Q: What does rVV10 give for 3R-NbS2 (biaxial ε∥ = +0.5%, (0001) plane) (remark: without LO-TO splitting)?
A: The ω_max(Γ) is 368 cm-1.
As measured, unstrained NbS2 (3-layer polytype, R3m) has a highest zone-centre phonon of 450 cm⁻¹ (Raman spectroscopy).

Q: What does DFT-LDA give for rhombohedral AgAlS2 in R-3m?
A: The calculated lowest direct bandgap is 1.998 eV.
Experimentally, AgAlS2 (I-42d) has a band gap of 3.13 eV (single crystal, room-temperature gap).

Task: estimate the r2SCAN meta-GGA result for tetragonal Hf2NbInC in P4/mmm.
Answer: D_calc 10.85 g/cm3, mean nearest-neighbor separation 2.385 angstrom, unit-cell parameter a 4.556 angstrom, unit-cell edge length c 4.252 angstrom and mean bond length between the Nb site and its 2 nearest neighbours 2.126 angstrom

Task: estimate the DFT-LDA result for monoclinic As4Se3Te3 in Cm (-3% biaxial strain in (100), no Poisson relaxation).
Answer: calculated lowest direct bandgap 0.350 eV